Calculated properties

Formula, Symmetry, Functional, Cell volume per atom [Å3/atom], measured
EuCuBi, "P6₃/mmc, hexagonal", r²SCAN+rVV10, 25.6, -
K₂CuAl₃F₁₂, "R3̄m, rhombohedral", r2SCAN meta-GGA, 13.2, -
SrCu₂Ga₃, "Cmcm, orthorhombic", r2SCAN meta-GGA, 17.9, -
Nb₅Ir₄Au, "P4/mmm, tetragonal", r2SCAN meta-GGA, 16.1, -
SrAg3Ga3, P21/m, r2SCAN meta-GGA, 20.9, -
MgCu₂, "Fd3̄m, cubic", r2SCAN meta-GGA, 14.0, volume = 14.42 Å³/atom (diffraction)
3R-NbS₂, -, r²SCAN+rVV10, 19.7, -
Gd₂Ti₂O₇, "Cmc2₁, orthorhombic", r2SCAN meta-GGA, 12.0, -
BaSr₃Au₄, "Im3̄m, cubic", r2SCAN meta-GGA, 28.6, -
Ni₂Pt₅Ga, "Pbam, orthorhombic", r2SCAN meta-GGA, 14.1, -
K₃LaEr₂S₆, "C2/m, monoclinic", r²SCAN+rVV10, 26.1, -
CsRbPd2O4, Amm2, r2SCAN meta-GGA, 22.8, -